Computed values

According to r2SCAN+U, rhombohedral Zn2Fe3RhO8 [R-3m] has a cell volume per atom of 10.8 Å^3/atom.
According to r2SCAN, Pr2O2S [P-3m1] has a cell volume per atom of 19.2 Å^3/atom.
At the r2SCAN level, orthorhombic Ba4BiInO8 [Cmmm] shows a cell volume per atom of 17.3 Å^3/atom.
At the r2SCAN level, EuBi2O4I [P4/mmm] shows a cell volume per atom of 18.9 Å^3/atom. Experiment gives EuBi2O4I (P4/mmm) a volume of 18.52 Å³/atom (diffraction).
At the r2SCAN+rVV10 level, Ba2CaGa2P4 [C2/m] shows a cell volume per atom of 24.7 Å^3/atom.
At the r2SCAN+U level, monoclinic BaMn3(P2O7)2 [P2_1/c] shows a cell volume per atom of 12.7 Å^3/atom. Experiment gives BaMn3(P2O7)2 (P21/c) a volume of 12.66 Å³/atom (293 K, diffraction).
At the r2SCAN level, tetragonal TbCoC [P4_2/mmc] shows a cell volume per atom of 15.4 Å^3/atom.
At the r2SCAN+U level, triclinic NiU3O10 [P-1] shows a cell volume per atom of 14.4 Å^3/atom.
At the r2SCAN level, tetragonal CaC4O4 [I4_1/amd] shows a cell volume per atom of 13.5 Å^3/atom.
According to r2SCAN, orthorhombic PrZr2F11 [Ibam] has a cell volume per atom of 15.5 Å^3/atom. In experiments on PrZr2F11 (Ibam), the volume is 15.02 Å³/atom (293 K, diffraction).
According to r2SCAN+rVV10, rhombohedral RbGdSe2 [R-3m] has a cell volume per atom of 30.8 Å^3/atom. In experiments on it, the volume is 30.84 Å³/atom (153 K, diffraction).
According to r2SCAN+rVV10, orthorhombic Mg2CdSeS2 [Cmc2_1] has a cell volume per atom of 24.4 Å^3/atom.